Calculations on the (11-20) face of ScInAl2N4 [P3m1, trigonal] (t_film = 5.0 Å) with DFT (r2SCAN) yield an ionization energy of 4.88 eV.
Calculations on the (11-20) face of ordered Ga0.5Al0.5As [P3m1, trigonal] (t_film = 8.0 Å) with PET-OMat-S (machine-learned potential) yield a specific surface energy of 0.56 J m⁻².
With SevenNet-l3i5+D3(BJ) (machine-learned potential), we obtain for InGaAl2O6 [R3, rhombohedral] a B_0 of 204 GPa.
Calculations on neutral Li in an interstitial position (Li_i) in MgHfTa2O8 [P2, monoclinic] (24-site supercell, all Δμ = 0 relative to the elemental phases) with PET-OMat-S+D3(BJ) (machine-learned potential) yield a defect formation energy of -0.71 eV.
Calculations on the (10-10) face of GeS2 [P3_221, trigonal] (t_film = 11.5 Å) with DFT (LDA) yield a mean nearest-neighbour (NN) spacing of 2.212 angstrom, a film thickness (nucleus to nucleus) of 9.845 angstrom and a smallest interatomic separation of 2.197 angstrom.
With DFT-PBEsol, we obtain for a neutral missing O atom (v_O) (next to 1 Sb) in Na2LiSbO4 [P-6m2, hexagonal] (32-atom supercell, -1% in-plane biaxial strain, (0001)-oriented in the ordered crystal's frame) a maximum host-atom displacement of 0.168 angstrom.
Calculations on the (100) face of ordered Ga0.2Al0.8Sb [Imm2, orthorhombic] (t_film = 8.7 Å) with DFT-PBEsol yield a specific surface energy of 0.61 J m⁻².
With DFT-PBEsol, we obtain for the (100) face of TaW [Cmmm, orthorhombic] (t_film = 11.2 Å) a specific surface energy of 3.80 J m⁻².
Calculations on a neutral Te-on-Sn antisite in SnBiSbTe4 [C2/m] (42-atom cell) with rVV10 yield an average outward displacement of the defect's nearest neighbors of 0.018 angstrom and a maximum host-atom displacement of 0.263 angstrom.
Experimentally, PbTe (Fm-3m) has an electron affinity of 4.7 eV. With DFT (r2SCAN), we obtain for the (001) face of rock-salt PbTe (t_film = 12.9 Å) an E_vac − E_CBM of 3.33 eV.
Calculations on the (010) face of TiPdSi2 [Pmn2_1, orthorhombic] (t_film = 17.2 Å) with PET-MAD-S 1.6 (machine-learned potential) yield a specific surface energy of 0.99 J m⁻².
With DFT-PBEsol, we obtain for LiAlSi2O6 [C2/c] (remark: doubtful) a hole conductivity effective mass (directional harmonic mean) of 1.984 m0.
Calculations on In3GaTe2Se2 [Cm, monoclinic] with PBE0@PBE yield a calculated smallest direct gap of 1.164 eV.
With DFT-PBEsol, we obtain for SnGeSi4O12 [C2, monoclinic] an average bond length from Ge to its 4 closest atoms of 1.741 angstrom and an average bond length from Sn to its 4 closest atoms of 1.939 angstrom.
With DFT-PBE, we obtain for a sheet of ZrPtS2Te2 [Pm] (1 layer) (remark: doubtful) a WF of 4.30 eV.
Calculations on a neutral In vacancy (site 2 of 2) in InAl2N3 [Cm] (36-atom cell, from the pure elements) with DFT-PBEsol (remark: doubtful: it includes the strain energy of another functional's geometry) yield a defect formation energy of 6.24 eV.
In the lab, MgZn2O3 (alloy, P63mc) shows a band gap of 3.99 eV (film, optical transmission). With DFT-PBEsol, we obtain for MgZn2O3 [I-4m2] (under -2.4% of biaxial strain in the (001) plane) a calculated largest gap near E_F of 1.354 eV and a calculated HOMO-LUMO energy gap ΔE_HL of 1.354 eV.
With PBE+D3(BJ), we obtain for a Si substitutional on Al (Si_Al) (site 3 of 3) in InGaAl3As5 [R3m, rhombohedral] (site fraction 1/12) a calculated HOMO-LUMO energy gap ΔE_HL of 0.000 eV.
With SCAN, we obtain for the neutral vacancy (v_Se) in Se [P3_121, trigonal] ((0001) biaxial strain ε = -0.8%, 27-atom cell, relative to the pure elements) (remark: doubtful: it includes the strain energy of another functional's geometry) a defect formation energy of 1.15 eV.
Calculations on MgAg3 [I4/mmm, tetragonal] with revPBE+D3(BJ) yield an electronic density of states near the Fermi level (within about 0.2 eV) of 0.280 states/eV per atom and a mean carrier speed at the Fermi energy of 13.18 10⁵ m/s.
With optB88-vdW, we obtain for the (001) face of PdAs2 [Pa-3, cubic] (t_film = 12.0 Å) a WF of 5.10 eV.
Calculations on the (100) face of ordered GaP0.5As0.5 [Pmn2_1, orthorhombic] (t_film = 4.0 Å) with DFT-PBE yield a mean nearest-neighbour (NN) spacing of 2.343 angstrom, a film thickness (nucleus to nucleus) of 2.572 angstrom and a smallest interatomic separation of 2.308 angstrom.
With DFT (r2SCAN), we obtain for a neutral S vacancy (site 2 of 2) in Cd5S2SeTe2 [Cm] (30-atom cell) an average outward displacement of the defect's nearest neighbors of -0.162 angstrom and a maximum host-atom displacement of 0.842 angstrom.
Calculations on B substituting for C (site 6 of 6) in SnSi5C6 [P3m1] (1 in 24) with DFT (LDA) (remark: doubtful) yield a total spin moment m_s of the cell of 0.245 μB and a maximum atom-resolved spin moment of 0.038 μB.
With SevenNet-0 (machine-learned potential), we obtain for the (001) surface of rutile MgF2 [P42/mnm] (10.8 Å film) a specific surface energy of 0.99 J m⁻².
With DFT (r2SCAN), we obtain for the (11-20) face of ordered Sc0.5In0.5N [P3m1, trigonal] (t_film = 5.3 Å) a mean nearest-neighbour (NN) spacing of 2.053 angstrom, a film thickness (nucleus to nucleus) of 3.562 angstrom and a smallest interatomic separation of 2.004 angstrom.
With r2SCAN+SOC, we obtain for ordered Si1.5Ge0.5C [P2_1, monoclinic] an electronic density of states near the Fermi level (within about 0.4 eV) of 0.096 states/eV per atom.
With r2SCAN+rVV10, we obtain for the (11-20) face of Hf2Zr2C3N [R-3m, rhombohedral] (t_film = 8.2 Å) an electronic density of states near the Fermi level (within about 0.2 eV) of 0.246 states/eV per atom.
Experiment gives ZrO2 (monoclinic, P21/c) a mean surface energy of 2.9 J/m² (surface enthalpy, hydrated surface, averaged over facets, calorimetry on nanoparticles). With revPBE, we obtain for the (001) face of monoclinic ZrO2 (t_film = 10.4 Å) (remark: doubtful: it includes the strain energy of another functional's geometry) a specific surface energy of 1.00 J m⁻².
Calculations on Pb4HfSnSb2O13 [Cm, monoclinic] with SevenNet-l3i5 (machine-learned potential) yield a mean atomic volume of 14.8 Å³ per atom.
With DFT-PBEsol, we obtain for SnSiGeO6 [P1, triclinic] a lattice parameter a of 4.895 angstrom, a length of lattice vector b of 5.178 angstrom and a cell length c of 5.773 angstrom.
Calculations on the (010) face of Zr2NbCN2 [Imm2, orthorhombic] (t_film = 6.8 Å) with DFT-PBEsol yield a WF of 2.87 eV.